{"compound": "CNb2Ta", "space_group": "P6_3/mmc", "method": "LDA", "DOS near EF (about ±0.2 eV) [states/eV per atom]": 0.947}
{"compound": "scheelite calcium wolframate", "system": "under 12 GPa pressure", "method": "HSE06", "calculated lowest direct bandgap [eV]": 5.765}
{"compound": "B3GaN3P", "space_group": "R3m", "method": "LAK", "remark": "doubtful: it includes the strain energy of another functional's geometry", "formation energy from the elements [eV per atom]": -0.47}
{"compound": "rutile germanium(IV) oxide", "system": "shear strain of +5.4% between the [001] and [100] directions", "method": "MACE-MPA-0 (machine-learned potential)", "lowest zone-centre optic mode frequency (negative when imaginary) [cm-1]": 157.3}
{"compound": "cubic scandium(III) nitride", "method": "LDA", "bulk modulus [GPa]": 229, "lab value": "bulk modulus 221 GPa (powder, synchrotron XRD in a diamond anvil cell to 53.9 GPa)"}
{"compound": "Pd2Zn3", "space_group": "P-3m1", "method": "optB88-vdW", "remark": "doubtful: the pseudopotential, basis or grid may have caused an error; without LO-TO splitting", "highest Γ-point phonon frequency [cm-1]": 215}
{"compound": "RhTi4", "space_group": "R-3m", "method": "r²SCAN", "phonon-limited in-plane resistivity ρab at 300 K [μΩ·cm]": 56.94, "phonon-induced electrical resistivity in the c direction at 300 K [μΩ·cm]": 72.85, "e-ph coupling constant": 0.870, "mean free path of electrons at 300 K [nm]": 2.409}
{"compound": "AlOY3", "space_group": "Pm-3m", "method": "r²SCAN", "calculated E_gap [eV]": 0.00}
{"compound": "ZrMn2O6", "space_group": "P-31m", "system": "at 10 GPa", "method": "HSE06", "remark": "not the ground state", "maximum spin magnetic moment on a single atom [μ_B]": 2.670}
{"compound": "GePd5", "space_group": "C2/m", "method": "PBEsol", "DOS near EF (about ±0.2 eV) [states/eV per atom]": 0.635}
{"compound": "H2Mg2O3", "space_group": "P-3m1", "system": "-3% uniaxial deformation along [11-20], cell otherwise fixed", "method": "rVV10", "E(ε) − E(0) [meV per atom]": 5.707, "applied uniaxial stress (σ > 0 for tension) [GPa]": -6.751}
{"compound": "CdIn2O6Sn", "space_group": "R-3", "method": "PBEsol", "lowest zone-centre optic mode frequency (negative when imaginary) [cm-1]": 84.81}
{"compound": "AlZn3Zr2", "space_group": "Pmm2", "method": "SevenNet-0 (machine-learned potential)", "formation energy from the elements [eV per atom]": -0.36}
{"compound": "AlMg2Zn3", "space_group": "R-3m", "method": "vdW-DF", "DOS near EF (about ±0.4 eV) [states/eV per atom]": 0.314}
{"compound": "CHfNb", "space_group": "R3m", "method": "SCAN", "calculated E_gap [eV]": 0.00}
{"compound": "As2KPt2", "space_group": "I4/mmm", "method": "PET-OMat-S (machine-learned potential)", "remark": "without LO-TO splitting", "highest Γ-point phonon frequency [cm-1]": 185}
{"compound": "AlCNb2", "space_group": "R-3m", "system": "+3% biaxial strain in (0001), no Poisson relaxation", "method": "optB88-vdW", "calculated E_gap [eV]": 0.00, "lab value": "unstrained AlCNb2 (MAX phase): band gap 0 eV (metallic, no gap)"}
{"compound": "Hg4ZnS3Se2", "space_group": "R3m", "method": "Stillinger-Weber (force field)", "average volume per atom [Å^3/atom]": 25.2}
{"compound": "zinc-blende MgSe", "space_group": "F-43m", "method": "LDA", "average volume per atom [Å^3/atom]": 25.3}
{"compound": "GeSi3", "space_group": "R3m", "system": "biaxially strained by -1.6% in the (0001) plane", "method": "vdW-DF3-opt1", "E(ε) − E(0) [meV per atom]": 6.993, "half-trace of the in-plane stress tensor (compression negative) [GPa]": -3.451}
{"compound": "AgAsS4Sn", "space_group": "Imma", "method": "HSE06", "calculated lowest direct bandgap [eV]": 1.420}
{"compound": "CuAsS2", "space_group": "Pnma", "method": "PBEsol", "remark": "doubtful", "static εr": 31.4}
{"compound": "BaCu2S2", "space_group": "I4_1/amd", "system": "biaxially strained by -2% in the (001) plane", "method": "AM05", "calculated E_gap [eV]": 1.48, "lab value": "unstrained BaCu2S2 (α, Pnma): band gap 2.3 eV"}
{"compound": "LaO6SbSr2", "space_group": "C2/m", "method": "PBEsol", "static εr": 21.3, "lab value": "LaO6SbSr2 (cubic): static permittivity 13.6 (at 1 MHz)"}
{"compound": "Cd3Se2Te", "space_group": "C222", "method": "r²SCAN", "remark": "without LO-TO splitting", "highest Γ-point phonon frequency [cm-1]": 180}
{"compound": "CuGaHg2S4", "space_group": "I-4", "method": "HSE06", "calculated lowest direct bandgap [eV]": 1.020, "harmonic mean of the directional hole effective masses [mₑ]": 0.295}
{"compound": "AuIrO2", "space_group": "P6_3/mmc", "method": "N12", "remark": "doubtful", "average high-frequency dielectric constant": 12.03, "directionally averaged long-wavelength refractive index": 3.468}
{"compound": "Al2Co", "space_group": "I4/mmm", "method": "optPBE-vdW", "elastic constant C13 [GPa]": 108.6, "elastic constant C33 [GPa]": 196.8, "elastic constant C44 [GPa]": 132.3, "Poisson's ratio (Voigt–Reuss–Hill average)": 0.309}
{"compound": "HfZn3", "space_group": "Pm-3m", "method": "PET-OMat-S (machine-learned potential)", "bulk modulus [GPa]": 99}
{"compound": "AlGa3NP2Sb", "space_group": "Pmm2", "method": "HSE06", "Vickers hardness HV from an empirical formula [GPa]": 8.021, "aggregate compressional wave velocity VP [km/s]": 5.799, "S-wave velocity of the polycrystalline material [km/s]": 3.353, "ΘD (elastic) [K]": 414.8}
{"compound": "AgAlF6Rb", "space_group": "C2", "method": "PBEsol+D3(BJ)", "remark": "doubtful: the average over energy may be far from the value at the Fermi level itself, and can even change the other way", "DOS near EF (about ±0.2 eV) [states/eV per atom]": 0.701}
{"compound": "AsInS3", "space_group": "C2/m", "system": "constrained to the InSbS3 lattice", "method": "HSE06+D3(BJ)", "remark": "without LO-TO splitting", "highest Γ-point phonon frequency [cm-1]": 354}